First-principles data

DFT-PBEsol run on Ni3Fe5 (Cmmm, #65) finished: calculated energy band gap = 0.00 eV
DFT-PBEsol run on TiIn3O6 (R3), +3.6% uniaxial strain along [11-20] finished: calculated energy band gap = 0.00 eV
HSE06@PBE run on Zn2Cd2S3Se (P3m1, #156), under uniaxial strain of +2.4% in the [1-100] direction finished: calculated energy band gap = 1.59 eV
DFT-PBE run on In2Ga2SSe3, sheet finished: calculated energy band gap = 1.81 eV
DFT-PBE run on SrBaNBr (R3m, #160), under uniaxial strain of +2.4% in the [0001] direction finished: calculated energy band gap = 1.63 eV
hybrid DFT (HSE06) run on germanium selenide (GeSe), two-dimensional structure, biaxial strain ε∥ = -1% finished: calculated energy band gap = 3.01 eV
DFT (LDA) run on ordered Si0.5Sn0.5 (P63mc, #186) (remark: doubtful: the gap is so narrow that the bands may be crossed or inverted) finished: calculated energy band gap = 0.06 eV
HSE06+D3(BJ) run on GeSiO4 (C2221), -0.5% biaxial strain in the (010) plane finished: calculated energy band gap = 6.31 eV
PW91 run on BAl3As4 (Amm2, #38), Amm2-ordered finished: calculated energy band gap = 0.54 eV
DFT-PBE run on vacancy-ordered double perovskite Rb2SeBr6, constrained to the K2SeBr6 lattice finished: calculated energy band gap = 1.65 eV
DFT-PBEsol run on hcp ruthenium, -1% isotropic strain within the (0001) plane finished: calculated energy band gap = 0.00 eV; vs experimental value: unstrained Ru (P63/mmc): band gap = 0 eV (a metal, no gap)
DFT-PBE run on Si2GeO6 (C222, #21) finished: calculated energy band gap = 4.68 eV
DFT-PBE run on TiSi5N8 (R-3m, #166) finished: calculated energy band gap = 0.92 eV
DFT-PBE run on AuAgK4P2 (Cm, #8) finished: calculated energy band gap = 1.05 eV
GW (G₀W₀@PBE) run on Ca2ZrTiO6 (P4mm) finished: calculated energy band gap = 4.96 eV
HSE06@PBE run on Hf3ZrS8 (Pmm2) finished: calculated energy band gap = 1.74 eV